Simulation summary

Zr12Al5InN6 (space group P-62m); SCAN+rVV10; density of electronic states g(E) within roughly 0.4 eV on either side of the Fermi level 0.369 states/eV per atom
trigonal ZrTaNb$_{4}$N$_{6}$ (space group P3m1, #156); DFT-PBEsol; density of electronic states g(E) within roughly 0.4 eV on either side of the Fermi level 0.248 states/eV per atom
rhombohedral K$_{2}$Na$_{2}$HgAs$_{2}$ (space group R$\bar{3}$m, #166), (11$\bar{2}$0) face, 8.0 Å film; DFT (r2SCAN); ionization potential 3.15 eV
MgZn3Ga2 (space group Immm), Sn substituting for Mg, 1 in 6; DFT-PBEsol; density of electronic states g(E) within roughly 0.4 eV on either side of the Fermi level 0.300 states/eV per atom
Cu2CdSnBi2 (space group P-4m2); DFT (r2SCAN); atomic volume 23.4 Å³/atom
tetragonal Cr$_{3}$Ni$_{12}$Zn (space group P4/mmm, #123), point defect Pd$_{\mathrm{Ni}}$ (site 1 of 5), 4.17% Pd; DFT (r2SCAN); density of electronic states g(E) within roughly 0.4 eV on either side of the Fermi level 1.105 states/eV per atom; spin polarisation near the Fermi level 25.19 %; total spin moment per cell 17.55 Bohr magnetons; largest local spin magnetic moment μ$_{spin}$ 2.902 Bohr magnetons
monoclinic InAl$_{3}$As$_{3}$Sb (space group Cm, #8), (010) face, 6.3 Å film; HISS; calculated smallest valence-to-conduction band gap at the same k-point 1.141 eV
Co4PtNi3 (space group R3m), (11-20) surface, 6.3 Å film; MACE-MPA-0 (machine-learned potential); specific surface energy 2.28 J m⁻²
monoclinic Ni$_{2}$GaP (space group P2$_{1}$/c, #14); DFT (r2SCAN); atomic volume 12.4 Å³/atom
trigonal AlSiCN (space group P3m1, #156), point defect Bi$_{\mathrm{Si}}$, 1 in 18; r2SCAN+D3(BJ)-ATM; total spin moment per cell 1 Bohr magnetons; largest local spin magnetic moment μ$_{spin}$ 0.194 Bohr magnetons
rhombohedral AgAlS$_{2}$ (space group R$\bar{3}$m, #166), point defect Cu$_{\mathrm{Ag}}$, 25% Cu; optB88-vdW+U; calculated largest gap near E$_{F}$ 1.808 eV; calculated occupied-unoccupied gap 1.808 eV [experimental value: undoped AgAlS2 (I-42d): band gap = 3.13 eV (single crystal, room-temperature gap)]
A15 Ti$_{3}$Ir, point defect Cu$_{\mathrm{Ti}}$, 1 in 24; DFT (r2SCAN); unit-cell parameter a 4.981 Å; average distance from the impurity site to the 14 nearest atoms 2.871 Å; ΔV/V (per-atom volumes) -0.904 %
trigonal InGeS$_{3}$ (space group P$\bar{3}$1m, #162), 2D slab, 4 layers; rVV10; ionization potential 6.28 eV
hexagonal Hf$_{6}$RuGa$_{2}$ (space group P$\bar{6}$2m, #189), point defect Pb$_{\mathrm{Ga}}$, 1 in 6; hybrid DFT (HSE06); substitution energy 0.63 eV
Pb3SnSeTe3 (space group R3m), I substituting for Te (site 1 of 3), 1 in 12; DFT (r2SCAN); calculated largest gap near E$_{F}$ 0.588 eV; calculated occupied-unoccupied gap 0.000 eV
tetragonal BPSe$_{4}$ (space group I$\bar{4}$, #82), (100) face, 8.4 Å film; r2SCAN+rVV10; calculated band gap E$_{g}$ 0.19 eV
TaMn4Ru (space group F-43m), neutral Ru vacancy, 24-atom cell; rSCAN (remark: doubtful: the average over energy may be far from the value at the Fermi level itself, and can even change the other way); density of electronic states g(E) within roughly 0.4 eV on either side of the Fermi level 1.235 states/eV per atom
Cu2GeTe3 (space group Cmc21); MACE-MPA-0 (machine-learned potential); formation energy from the elements -0.12 eV/atom [experimental value: Cu2GeTe3 (phase not stated): formation enthalpy = -92 kJ/mol (298 K, EMF)]
Au7Cu2 (space group P-62m), Li substituting for Au (12-fold site), 1 in 21; DFT (r2SCAN) (remark: doubtful); density of electronic states g(E) within roughly 0.4 eV on either side of the Fermi level 0.285 states/eV per atom
monoclinic HfZr$_{2}$S$_{2}$Te$_{3}$Se (space group Cm, #8); TM; density of electronic states g(E) within roughly 0.4 eV on either side of the Fermi level 0.216 states/eV per atom
hexagonal TiMo$_{2}$TaS$_{8}$ (space group P$\bar{6}$m2, #187); HSEsol; density of electronic states g(E) within roughly 0.4 eV on either side of the Fermi level 0.213 states/eV per atom
orthorhombic Pt8CoAuZn6 (space group Cmmm, #65); DFT-PBEsol (remark: doubtful: it relaxed to a cell whose proportions differ from the given one's by over 8%); formation energy from the elements -0.39 eV/atom
tetragonal HfPt$_{6}$Cu (space group P4/mmm, #123), neutral point defect Cu$_{\mathrm{Pt}}$ (next to 4 Hf and 8 Pt), 32-atom cell, from the pure elements; DFT (r2SCAN); formation enthalpy 0.54 eV
hexagonal LaHBr$_{2}$ (space group P6$_{3}$/mmc, #194), 2D slab, 1 layer; r2SCAN+D3(BJ); ionization potential 7.50 eV